First-principles data

compound, space group, method, result, experiment
AlB2-type TaB2, P6/mmm, DFT-r2SCAN, formation energy -0.68 eV per atom, "formation enthalpy -50.2 kcal/mol, or -0.726 eV/atom"
rutile CrO2, "P4_2/mnm, no. 136", PBE0, lattice constant a 4.364 Å; lattice constant c 2.924 Å, "a = 4.421, c = 2.916 Å (rutile)"
CsCeCdSe3, "Cmcm, no. 63", r2SCAN+D4, formation energy -1.62 eV per atom, -
Ba2ZnSi2O7, "C2/c, no. 15", HSEsol, electronic permittivity 2.92, -